Computed values

tetragonal CoNi2Si6 in I4/mmm, no. 139, [100] axis strained uniaxially by -1% / GGA-PBE / volume per atom: 13 Å^3/atom
tetragonal PbSnSeTe in P4/mmm, no. 123, under 4 GPa pressure / TPSS / volume per atom: 29 Å^3/atom
Cu, [110] axis strained uniaxially by +0.8% / GGA-PBE / volume per atom: 12 Å^3/atom; vs measured: unstrained Cu (Fm-3m): volume 11.50 Å³/atom (diffraction)
trigonal ordered Ge0.5Si0.5O2 in P321, no. 150, under 3 GPa pressure / rigid-ion Morse (force field) / volume per atom: 17 Å^3/atom